Computed values

r²SCAN gives AlF3 (aluminum fluoride) in No. 182 (remark: without LO-TO splitting) a maximum zone-center phonon frequency (no LO-TO splitting) of 643 cm-1.

r2SCANh gives MgW2O7 (magnesium tungsten oxide) in No. 11 (remark: without LO-TO splitting) a maximum zone-center phonon frequency (no LO-TO splitting) of 1072 cm-1.

HSE06+D3 predicts that rhombohedral As2Te3 (remark: without LO-TO splitting) has a maximum zone-center phonon frequency (no LO-TO splitting) of 226 cm-1. As measured, As2Te3 (R-3m) has a highest zone-centre phonon of 198.3 cm⁻¹ (powder, 295 K, Raman scattering).

r2SCANh predicts that CsRb2Hf3Ge3TaO16 in Cm (remark: without LO-TO splitting) has a maximum zone-center phonon frequency (no LO-TO splitting) of 893 cm-1.

r2SCAN+rVV10 gives NaAlF4 in Cmcm (remark: without LO-TO splitting) a maximum zone-center phonon frequency (no LO-TO splitting) of 695 cm-1.

HSE06 predicts that BiTaO4 (bismuth tantalum oxide) in No. 15 (remark: without LO-TO splitting) has a maximum zone-center phonon frequency (no LO-TO splitting) of 915 cm-1.

r²SCAN predicts that KZnAlS3 (potassium zinc aluminum sulfide) in No. 9 (remark: without LO-TO splitting) has a maximum zone-center phonon frequency (no LO-TO splitting) of 477 cm-1.

r²SCAN gives NaCa2AlSe4 (sodium calcium aluminum selenide) in No. 31 (remark: without LO-TO splitting) a maximum zone-center phonon frequency (no LO-TO splitting) of 358 cm-1.

HSE06 gives Ti5WO13 in P-1 (remark: without LO-TO splitting) a maximum zone-center phonon frequency (no LO-TO splitting) of 996 cm-1.

r²SCAN gives BaTeO3 in R3m (remark: without LO-TO splitting) a maximum zone-center phonon frequency (no LO-TO splitting) of 643 cm-1. Experimentally, BaTeO3 (P21/m) has a highest zone-centre phonon of 750 cm⁻¹ (infrared absorption).

r²SCAN predicts that Na2Si2O5 in I41 (remark: without LO-TO splitting) has a maximum zone-center phonon frequency (no LO-TO splitting) of 1100 cm-1.

r²SCAN predicts that AlN (aluminum nitride) in No. 216 (remark: without LO-TO splitting) has a maximum zone-center phonon frequency (no LO-TO splitting) of 664 cm-1. When AlN (F-43m) is measured, the highest zone-centre phonon is 646 cm⁻¹ (film, infrared spectroscopic ellipsometry).

r2SCAN+U predicts that WMoO6 in P-1 (remark: without LO-TO splitting) has a maximum zone-center phonon frequency (no LO-TO splitting) of 1052 cm-1.

r²SCAN predicts that AcGaN2 (actinium gallium nitride) in No. 19 (remark: without LO-TO splitting) has a maximum zone-center phonon frequency (no LO-TO splitting) of 628 cm-1.

r²SCAN predicts that LaGaN2 in I-42d (remark: without LO-TO splitting) has a maximum zone-center phonon frequency (no LO-TO splitting) of 643 cm-1.

r²SCAN gives CuMg2AlS4 in Pmn21 (remark: without LO-TO splitting) a maximum zone-center phonon frequency (no LO-TO splitting) of 449 cm-1.

PBEsol+U predicts that Mn2TiO6 (manganese titanium oxide) in No. 1 (remark: without LO-TO splitting) has a maximum zone-center phonon frequency (no LO-TO splitting) of 782 cm-1.

r2SCANh gives ilmenite-type LiNbO3 in R-3 (remark: without LO-TO splitting) a maximum zone-center phonon frequency (no LO-TO splitting) of 805 cm-1. When it is measured, the highest zone-centre phonon is 738 cm⁻¹ (powder, Raman scattering).

r²SCAN predicts that Zn(NH2)F in No. 107 (remark: without LO-TO splitting) has a maximum zone-center phonon frequency (no LO-TO splitting) of 3548 cm-1.

HSE06 gives ScC2O4N2H4F in No. 85 (remark: without LO-TO splitting) a maximum zone-center phonon frequency (no LO-TO splitting) of 3647 cm-1.

r2SCANh predicts that rhombohedral BaCeO3 in No. 167 (remark: without LO-TO splitting) has a maximum zone-center phonon frequency (no LO-TO splitting) of 701 cm-1.

r2SCAN+U gives Fe2TiO5 (iron titanium oxide) in No. 9 (remark: without LO-TO splitting) a maximum zone-center phonon frequency (no LO-TO splitting) of 751 cm-1.

r²SCAN predicts that Na2CuTiO4 in P-1 (remark: without LO-TO splitting) has a maximum zone-center phonon frequency (no LO-TO splitting) of 661 cm-1.

HSE06 predicts that Cu4B4TeSe7 in No. 1 (remark: without LO-TO splitting) has a maximum zone-center phonon frequency (no LO-TO splitting) of 635 cm-1.

HSEsol predicts that AgAuICl in No. 9 (remark: without LO-TO splitting) has a maximum zone-center phonon frequency (no LO-TO splitting) of 313 cm-1.

r²SCAN gives pyrochlore Y2Hf2O7 (remark: without LO-TO splitting) a maximum zone-center phonon frequency (no LO-TO splitting) of 800 cm-1.

PBE0 predicts that kyanite (Al2SiO5) in No. 2 (remark: without LO-TO splitting) has a maximum zone-center phonon frequency (no LO-TO splitting) of 1028 cm-1.

r²SCAN predicts that RbLuF4 (rubidium lutetium fluoride) in No. 51 (remark: without LO-TO splitting) has a maximum zone-center phonon frequency (no LO-TO splitting) of 476 cm-1.

PBEsol+U gives MnZrF6 (manganese zirconium fluoride) in No. 148 (remark: relaxed again into space group Fm-3m, with a volume 22% larger than its try's; without LO-TO splitting) a maximum zone-center phonon frequency (no LO-TO splitting) of 634 cm-1.

HSEsol gives CuSi2P3 in No. 36 (remark: without LO-TO splitting) a maximum zone-center phonon frequency (no LO-TO splitting) of 537 cm-1.

r2SCAN+U gives SrMn(CO3)2 in No. 163 (remark: without LO-TO splitting) a maximum zone-center phonon frequency (no LO-TO splitting) of 1430 cm-1.

r2SCAN+U gives Ti6O11 (titanium oxide) in No. 1 (remark: without LO-TO splitting) a maximum zone-center phonon frequency (no LO-TO splitting) of 800 cm-1.